Simulation summary

We ran r2SCANh on rhombohedral GaInO3 (space group R3) and found that its calculated band gap is 3.1 eV. As measured, GaInO3 (β-Ga2O3 type, C2/m) has a band gap of 3.3 eV (approximate).
We ran PBEsol on Cs2NaCoF6 (space group R-3m) (+0.5% biaxial strain in the (0001) plane) and found that its maximum local spin moment is 2.987 μ_B, its ΔE vs. the undeformed cell is 0.168 meV/atom and its mean in-plane stress σ_∥ (positive = tensile) is 0.322 GPa.
We ran SevenNet-l3i5 (machine-learned potential) on rhombohedral InAlZnO4 (space group R3m) and found that its E_f is -2.0 eV per atom.
When CrSe2 (space group P63/mmc) (+2% biaxial strain in the (0001) plane, other dimensions held) is calculated with GW (G0W0@PBE), the calculated min. direct gap is 0.957 eV. Experimentally, CrSe2 (1H (trigonal prismatic) monolayer, P63/mmc) has a band gap of 0.75 eV (monolayer, film, nanostructure, scanning tunneling spectroscopy).
We ran PBE on MgZn4S4Se (space group R3m) and found that its average volume per atom is 21 A^3/atom.
When rhombohedral Tl3SbTe3 (space group R3m) is calculated with PBE, the hole conductivity effective mass (directional harmonic mean) is 0.780 m_0.
When Cd2PI (space group P3m1) is calculated with PBE+D3(BJ), the average volume per atom is 31 A^3/atom.
When L10 MnGa (space group P4/mmm) (spin-polarized, FM) is calculated with TPSS, the average volume per atom is 13 A^3/atom.
When IrSi (space group Pm-3m) is calculated with SCAN, the average volume per atom is 13 A^3/atom. Experimentally, IrSi (Pnma) has a volume of 13.99 Å³/atom (diffraction).
We ran PBE on monoclinic InGa5P6 (space group Cm) and found that its average electron effective mass is 0.12 m_0.
We ran PBEsol on orthorhombic lead metastannate (space group Amm2) (under biaxial strain of +2.25% in the (010) plane) and found that its average volume per atom is 14 A^3/atom. Experiment gives unstrained PbSnO3 (Fd-3m) a volume of 15.39 Å³/atom (diffraction).
When hexagonal boron nitride (space group P63/mmc) is calculated with r2SCAN+rVV10, the average volume per atom is 9 A^3/atom. As measured, BN (P63/mmc) has a volume of 9.04 Å³/atom (diffraction).
When monoclinic Pb2HfSnO6 (space group C2/m) is calculated with LAK (remark: doubtful: it includes the strain energy of another functional's geometry), the E_f is -2.4 eV per atom.
When orthorhombic ZrNbO4 (space group Pmmn) is calculated with revTPSS (remark: doubtful), the average DOS within approximately ±0.4 eV of the Fermi level is 0.501 states/eV per atom.
We ran PBE+U on orthorhombic Cs2VW5O18 (space group Cmmm) and found that its lattice parameter a is 7.514 angstrom, its unit cell dimension b is 12.97 angstrom and its c lattice constant is 7.749 angstrom.
When cubic Co3LaB (space group Pm-3m) is calculated with MACE-MPA-0 (machine-learned potential), the Hill-averaged shear modulus G_H is 41.92 GPa, the aggregate Young's modulus Y (VRH) is 114.7 GPa, the elastic modulus C11 is 252.7 GPa, the elastic modulus C12 is 90.60 GPa, the elastic modulus C44 is 26.06 GPa and the Poisson's ratio from the Hill-averaged bulk and shear moduli is 0.368.
When monoclinic HgFeF5 (space group C2/c) is calculated with PBE+U, the maximum local spin moment is 4.410 μ_B.
When cubic lead(II) fluoride is calculated with PBE, the crystal density is 7.560 g/cm^3, the nearest-neighbor distance averaged over all atoms is 2.596 angstrom, the lattice parameter a is 5.995 angstrom and the average Pb-site bond length (8 nearest neighbors) is 2.596 angstrom. Measurements on it find a density of 7.77 g/cm³ (β, fluorite) and a = 5.942 Å (CaF2 type, powder, 310 K, X-ray diffraction).
We ran TPSS on platinum and found that its average volume per atom is 15 A^3/atom. In the lab, Pt (Fm-3m) shows a volume of 15.09 Å³/atom (diffraction).
When hexagonal CsBa2PI2 (space group P-6m2) is calculated with PBEsol+D3(BJ), the average electron effective mass is 0.40 m_0.
We ran HSE06 on monoclinic SbOBr3 (space group C2/m) and found that its calculated min. direct gap is 0.913 eV.
We ran PBEsol on trigonal ordered Sn0.375Ge0.375Si0.25 (space group P3m1) and found that its lattice parameter a is 4.186 angstrom, its c lattice constant is 13.79 angstrom, its crystal density is 5.001 g/cm^3 and its nearest-neighbor distance averaged over all atoms is 2.528 angstrom.
We ran PET-OMAD-S (machine-learned potential) on trigonal HfTiCN (space group P3m1) and found that its lowest Γ-point phonon frequency excluding acoustic modes (imaginary reported as negative) is 194.8 cm^-1.
We ran PBE on aluminum nitride (+1.5% uniaxial strain parallel to [11-20]) and found that its ΔE vs. the undeformed cell is 2.263 meV/atom and its stress along the uniaxial loading direction (positive for tension) is 4.542 GPa.